According to DFT-HSE06, orthorhombic Lu2SeS2 in Fddd has a theoretical energy gap of 2.15 eV. According to r2SCANh, triclinic MoMgO3 in P-1 has a theoretical energy gap of 0.91 eV. According to DFT-HSE06, hexagonal Mg3Y2N4 in P63/mmc has a theoretical energy gap of 2.29 eV. At the r2SCAN+rVV10 level, hexagonal Hf2Se3 in P63/mmc shows a theoretical energy gap of 0.00 eV. At the r2SCAN+rVV10 level, tetragonal BiNaS2 in I41/amd shows a theoretical energy gap of 1.01 eV. When BiNaS2 (alloy, Fm-3m) is measured, the band gap is 1.4 eV (nanostructure, optical absorption). At the TASK level, B6O in R-3m shows a theoretical energy gap of 2.19 eV. At the DD-r2SCANH with spin-orbit coupling level, tetragonal VCu2AgTe4 in P-42m shows a theoretical energy gap of 1.15 eV. At the DFT-r2SCAN level, cubic Ru2TiHf in Fm-3m shows a theoretical energy gap of 0.00 eV. According to DFT-HSE06, monoclinic Ta2Al3Gd4TlO16 in P21/c has a theoretical energy gap of 4.28 eV. At the DFT-HSE06 level, orthorhombic Ti3Au2La2O10 in Cmce shows a theoretical energy gap of 1.28 eV. According to DFT-HSE06, tetragonal Sc2Ba3O5Cl2 in I4/mmm has a theoretical energy gap of 5.21 eV. According to DFT-HSE06, rhombohedral Ba2SbBr in R-3m has a theoretical energy gap of 1.55 eV. At the DFT-HSE06 level, cubic La2NaSb3O11 in Pn-3 shows a theoretical energy gap of 2.70 eV. According to r2SCAN+U, triclinic Mo8Al7MgO24 in P1 has a theoretical energy gap of 0.55 eV. According to DFT-HSE06, MgAs2O6 in P42/mnm has a theoretical energy gap of 2.86 eV. At the DFT-HSE06 level, Ca5Al6V4O24 in C2 shows a theoretical energy gap of 4.66 eV. At the DFT-HSE06 level, trigonal SnHf3S8 in P-3m1 shows a theoretical energy gap of 0.60 eV. At the DFT-HSE06 level, tetragonal In8BeZn5PbSe20 in I-4 shows a theoretical energy gap of 1.14 eV. According to r2SCAN+D4, 2H-SnS2 in P-3m1 has a theoretical energy gap of 1.79 eV. Experiment gives it a band gap of 2.2 eV (CdI2 type, berndtite). According to DFT-HSE06, orthorhombic ZnMgBaSe3 in Cmcm has a theoretical energy gap of 2.72 eV. At the optB86b-vdW level, orpiment (As2S3) shows a theoretical energy gap of 1.60 eV. Experimentally, it has a band gap of 2.5 eV (monoclinic). According to DFT-HSE06, rhombohedral TiLuO3 in R-3 has a theoretical energy gap of 2.54 eV. According to DFT-HSE06, Li8PbHg4Sn3Te16 in P-4m2 has a theoretical energy gap of 0.75 eV. According to DFT-HSE06, orthorhombic Sr2Si5N8 in Pmn21 has a theoretical energy gap of 4.47 eV. Experiment gives it an optical gap of 4.4 eV (approximate, reflection spectrum).